First-principles data

- Ba2CuO2Cl (space group #166), under uniaxial strain of +0.5% in the [0001] direction: HSE06 calculated band gap 3.9 eV
- SnSi3 (space group #115), ε_biax = -0.75% in the (001) plane: HSE06 calculated smallest direct gap 1.076 eV
- shandite-type Ni3Sn2S2 (space group R-3m), +1.5% biaxial strain in the (0001) plane, other dimensions held: r²SCAN calculated band gap 0.0 eV [observed: unstrained Ni3Sn2S2 (R-3m): band gap = 0 eV (metallic, no gap)]
- ZrNb2CN2 (space group #139): PET-MAD-S 1.6 (machine-learned potential) shear modulus (Hill average) 128.2 GPa, Young's modulus (Hill average) 326.5 GPa, elastic constant C11 377.6 GPa, elastic constant C12 229.4 GPa, elastic constant C13 96.56 GPa, elastic constant C33 558.1 GPa
- GaBAsSb (space group #160): PBEsol mean electron mass 0.29 electron masses
- antifluorite rubidium sulfide, under uniaxial strain of +1.5% in the [001] direction: r²SCAN energy relative to the unstrained cell 0.621 meV/atom, uniaxial stress, positive in tension 0.360 GPa
- body-centered tetragonal indium: PBE density of states within about 0.2 eV of the Fermi level 0.459 states/eV per atom, mean Fermi velocity 14.38 10⁵ m/s, shear modulus (Hill average) 3.50 GPa, Young's modulus (Hill average) 10.17 GPa, elastic constant C11 41.45 GPa, elastic constant C12 30.44 GPa [observed: shear modulus = 3.68 GPa (A6), Young's modulus = 10.8 GPa (in tension), C11 = 45.35 GPa (bct, single crystal, 300 K), C12 = 39.5 GPa (single crystal, 293 K)]
- InGaNAs (space group #156): r2SCAN+rVV10 density of states within about 0.2 eV of the Fermi level 0.223 states/eV per atom